First-principles data

At the LC-ωPBE level, rhombohedral LiOsCl6 [No. 148] shows a total magnetic moment per atom of 0.38 μB per atom.
At the rev-vdW-DF2+U+SOC level, GdCo2Ge2 [I4/mmm] (on the lattice of NpCo2Ge2) shows a total magnetic moment per atom of 1.43 μB per atom.
According to DFT-PBEsol, orthorhombic MnRhNi6 [No. 69] has a total magnetic moment per atom of 0.93 μB per atom.
At the M05 level, monoclinic SrMg2NiF8 [No. 10] (collinear up-up-down state) shows a total magnetic moment per atom of 0.06 μB per atom.
According to TASK, rhombohedral HfTi2Cr2N5 [No. 160] (remark: doubtful) has a total magnetic moment per atom of 0.50 μB per atom.
According to DFT-PBEsol, rhombohedral RbAmO2F2 [No. 166] (+2.25% (11-20) biaxial strain, out-of-plane dimension fixed) has a total magnetic moment per atom of 0.67 μB per atom.
At the DFT-PBEsol level, tetragonal Sr2NiO4 [No. 139] (ferromagnetic (101) planes stacked antiferromagnetically) shows a total magnetic moment per atom of 0.00 μB per atom.
According to GAM, cubic Mn2CoIn [No. 216] has a total magnetic moment per atom of 0.14 μB per atom. Experimentally, it has a saturation moment per atom of 0.475 μB (polycrystal, 5 K, SQUID).